Calculated properties

When FeNiO2 (P4/mmm) is calculated with MACE-MPA-0 (machine-learned potential), the volume per atom is 10.2 Å³/atom.

When GeBiSbTe₄ (P2) is calculated with PBE, the shortest Bi–X distance (X in the first shell) is 2.967 Å and the d_max from Bi to its first coordination shell is 3.464 Å.

When Al₃PAs₂ (P3m1) is calculated with MACE-MPA-0 (machine-learned potential), the elastic modulus C44 is 33.06 GPa.

When delta-tungsten mononitride (P6̄m2) (-1.5% biaxial strain in the (0001) plane) is calculated with PBE, the volume per atom is 10.1 Å³/atom. Experimentally, unstrained WN (P-6m2) has a volume of 10.23 Å³/atom (diffraction).

We ran PBE+U on the sodium bismuth iron oxide Na₄BiFe₃O₈ (R3̄m) and found that its a-axis length is 6.412 Å and its c is 16.41 Å.

We ran revPBE+D3(BJ) on orthorhombic tridymite (SiO2) (C2221) (+1.5% uniaxial strain along [010]) and found that its calculated band gap is 5.98 eV. Measurements on unstrained SiO2 (amorphous, fused silica) find a band gap of 8.7 eV.

When thortveitite-type manganese pyrophosphate (+0.5% biaxial strain in the (100) plane) is calculated with SevenNet-0 (machine-learned potential), the E(ε) − E(0) is 0.316 meV/atom and the mean in-plane stress (negative in compression) is 0.849 GPa.

When HfTi₂SiO₈ (Pm) (+1.5% uniaxial strain along [010]) is calculated with PBEsol, the volume per atom is 10.3 Å³/atom.